First-principles data

Measurements on Ba2BiTaO6 (R-3) find a band gap of 3.2 eV (film, 40 nm, optical absorption). DFT (r2SCAN) gives a neutral bismuth vacancy in rhombohedral Ba₂BiTaO₆ (cell size N_atoms = 40) a calculated max. energy gap near EF of 2.711 eV and a calculated energy of the lowest unoccupied state relative to the highest occupied state of 0.000 eV.
HISS gives Sc3Sb2Te (P63/mmc) a density of states N(E) averaged over approximately EF ± 0.4 eV of 0.315 states/eV per atom.